At the PBEsol+D3(BJ) level, BaMgO2 (P3121) shows an enthalpy of formation of -2.76 eV per atom. At the PBEsol+D3(BJ)-ATM level, CsTaF3 (Pm-3m) shows an atomic volume of 15.8 Å³/atom. At the DFT-HSE06 level, β-divanadium nitride (P-31m) shows an average DOS within approximately ±0.4 eV of the Fermi level of 0.374 states/eV per atom and a highest Γ-point phonon frequency of the simulation cell of 699.1 cm⁻¹. At the rigid-ion Morse (force field) level, Sr3Sc4O9 (R-3) shows a single-crystal elastic constant C44 of 55.35 GPa, a polycrystalline Poisson's ratio ν (Hill average) of 0.288, a longitudinal sound velocity vl (polycrystalline) of 7.152 km/s, a polycrystalline shear wave velocity of 3.901 km/s and a Debye temperature from elastic constants of 537.8 K. As measured, Ba2ScSbO6 (Fm-3m) has a band gap of 4.2 eV (powder, diffuse reflectance). According to DFT-HSE06, double perovskite Ba2ScSbO6 has a calculated VBM–CBM gap of 5.46 eV. According to DFT-r2SCAN, Na2Mg2AsSb (P4mm) has a direction-averaged hole mass mh (harmonic mean) of 0.465 mₑ. According to DD-r²SCANH, RbLiSnCl6 (P312) (-0.8% biaxial strain in the (0001) plane) has a calculated minimum direct band gap of 6.748 eV. At the DFT-PBEsol level, Ca2HFCl2 (P-4m2) shows a lowest zone-center optical phonon frequency (negative if imaginary) of 142.3 cm⁻¹, a relative permittivity εr (electronic contribution, averaged over directions) of 3.543, a directionally averaged long-wavelength refractive index of 1.882 and an optical birefringence (extraordinary minus ordinary) of 0.007. At the DFT-PBEsol level, Ni5Ag (P4/mmm) (on the lattice of Pd5Ag) (remark: doubtful: a control may not isolate what it is meant to, or may not be quite as described) shows a lowest zone-center optical phonon frequency (negative if imaginary) of -61.74 cm⁻¹. According to DFT-PBEsol, InAl2P2As (I-4m2) has a bulk modulus B of 75 GPa. At the DFT-r2SCAN level, Mg2Sc2Ni (I4/mmm) ((001) biaxial strain, ε = -2%) shows an average DOS within approximately ±0.2 eV of the Fermi level of 0.519 states/eV per atom and a mean in-plane stress (negative in compression) of -1.084 GPa. According to DFT-PBEsol, SnNb2GaSb2 (P-4m2) (remark: without LO-TO splitting) has a highest Γ-point phonon frequency of 237 cm⁻¹.